Formula & Space group & Case & Method & Remark & Result & observed \\
\hline
MoCSi & I4mm, no. 107 & - & PBEsol & - & calculated band gap 0.00 eV & - \\
Sc$_{2}$InAlO$_{6}$ & P$\bar{6}$m2, no. 187 & - & r2SCAN & - & energy of formation -3.10 eV/atom & - \\
beta-BiI & C2/m, no. 12 & (100)-plane biaxial strain: +3.6%, cell clamped out of plane & LDA & - & energy relative to the unstrained cell 13.47 meV/atom; mean in-plane stress, positive in tension 1.399 GPa & - \\
CoRuNi$_{2}$Si$_{4}$ & Pm, no. 6 & - & MACE-MPA-0 (machine-learned potential) & - & volume 12.5 Å³/atom & - \\
CdMnAsCl & R3m, no. 160 & (10$\bar{1}$0)-plane biaxial strain: +2%, cell clamped out of plane & PET-OMat-S (machine-learned potential) & not the ground state & energy relative to the unstrained cell 4.528 meV/atom; mean in-plane stress, positive in tension 1.277 GPa & - \\
cubic CsPbF$_{3}$ & - & - & HSE06@PBE & - & calculated band gap 3.98 eV & - \\
Ag & - & at a pressure of 2.5 GPa & PBE & - & volume 17.4 Å³/atom & Ag (Fm-3m) at ambient pressure: volume 17.06 Å³/atom (diffraction) \\
InB2N3 & - & sheet, +0.75% uniaxial strain in its plane, at right angles to a shortest lattice vector & HSE06 & - & electron affinity 1.57 eV & - \\